Pt6VTa (space group Cmmm, orthorhombic), (001) biaxial strain, ε = +2.4%
functional: MS-PBEl
magnetic moment: 0.15 μB/atom

ordered Hf0.25Zr0.25Ti0.5Si (space group Pm, monoclinic)
functional: DFT (r2SCAN)
density of states within about 0.2 eV of the Fermi level: 0.255 states/eV per atom

SnInSb (space group P3m1, trigonal)
functional: hybrid DFT (HSE06)
volume: 29.3 Å³/atom

V2N (divanadium nitride) (space group Pnnm, orthorhombic)
functional: DFT (r2SCAN)
formation energy: -1.08 eV/atom
measured: V2N (P-31m): formation enthalpy = -264.5 kJ/mol (298 K)

Cu2Sb-type manganese aluminum germanide (space group P4/nmm, tetragonal), (110) biaxial strain, ε = -2%
functional: rev-vdW-DF2
volume: 14.4 Å³/atom
measured: unstrained MnAlGe (P4/nmm): volume = 15.15 Å³/atom (diffraction)

Y3C (space group Immm, orthorhombic)
functional: hybrid DFT (HSE06)
density of states within about 0.2 eV of the Fermi level: 0.877 states/eV per atom
mean Fermi velocity: 2.435 10⁵ m/s

GaInCuAuTe2Se2 (space group P1, triclinic)
functional: optPBE-vdW
formation energy: -0.30 eV/atom

SbAs2P9 (space group P1, triclinic)
functional: optB88-vdW
volume: 21.5 Å³/atom

Mg2STe (space group P3m1)
functional: TASK
theoretical smallest direct gap: 3.804 eV

CrNb3C4 (space group Pm-3m, cubic), (001) biaxial strain, ε = -2%
functional: AM05
volume: 10.3 Å³/atom

ordered Hf0.5Zr0.25Ti0.25Se2 (space group C2/m, monoclinic)
functional: r²SCAN+rVV10
lowest optical phonon at the zone centre (negative if imaginary): 38.70 cm⁻¹

In2Cu2Ni3Co (space group Fmmm, orthorhombic)
functional: DFT (r2SCAN)
density of states within about 0.4 eV of the Fermi level: 0.510 states/eV per atom
spin polarisation near the Fermi level: -18.94 %
highest zone-centre vibration of the computed cell: 263.8 cm⁻¹
largest spin moment on one atom: 1.745 μB

MoSi2-type Au2Al
functional: DFT (PBEsol)
density of states within about 0.2 eV of the Fermi level: 0.238 states/eV per atom
mean Fermi velocity: 11.50 10⁵ m/s

SrBe2PAs (space group I4mm)
functional: PET-OMAD-S (machine-learned potential)
shear modulus (Hill average): 32.48 GPa
Young's modulus (Hill average): 84.82 GPa
elastic constant C11: 151.7 GPa
elastic constant C12: 34.40 GPa
elastic constant C13: 42.02 GPa
elastic constant C33: 117.8 GPa

Sn4SrSe5 (space group Immm, orthorhombic), -3% axial strain in the [010] direction
functional: DFT (PBEsol)
energy relative to the unstrained cell: 11.72 meV/atom
uniaxial stress, positive in tension: -4.792 GPa

Al3In3Sb2As4 (space group P3m1, trigonal), at 4 GPa
functional: DFT (PBEsol)
volume: 25.9 Å³/atom